DFT results

We ran DFT (r2SCAN) on URh₂In intermetallic (space group I4/mmm, tetragonal) and found that its volume per atom is 18.6 Å³/atom. When Fe5O6Cl3 (space group P-3m1) is calculated with DFT (r2SCAN), the volume per atom is 17.0 Å³/atom. When chromium thorium oxide (CrThO₃) (space group Pnma, orthorhombic) is calculated with r²SCAN+U, the volume per atom is 13.1 Å³/atom. We ran DFT (r2SCAN) on sodium manganese phosphide (Na₅Mn₃P₄) (space group P4̄2m, tetragonal) and found that its volume per atom is 19.7 Å³/atom. When BaAu₂GeSe₄ (space group I222, orthorhombic) is calculated with r²SCAN+rVV10, the volume per atom is 27.5 Å³/atom. When BaNiO2 (space group I-42d) is calculated with r²SCAN+U, the volume per atom is 15.4 Å³/atom. Experimentally, BaNiO2 (Cmcm) has a volume of 15.66 Å³/atom (diffraction). We ran r²SCAN+U on Mn₆Ge₁₁O₂₈ (space group P1̄, triclinic) and found that its volume per atom is 10.8 Å³/atom. When lithium barium chromium oxide (Li₂BaCr₂O₈) (space group R3̄, rhombohedral) is calculated with DFT (r2SCAN), the volume per atom is 12.4 Å³/atom.